DFT results

SevenNet-0 (machine-learned potential) gives alpha-CrO4Sr2 a V/N of 13.4 Å³ per atom. Experiment gives CrO4Sr2 (Pna21) a volume of 14.80 Å³/atom (diffraction).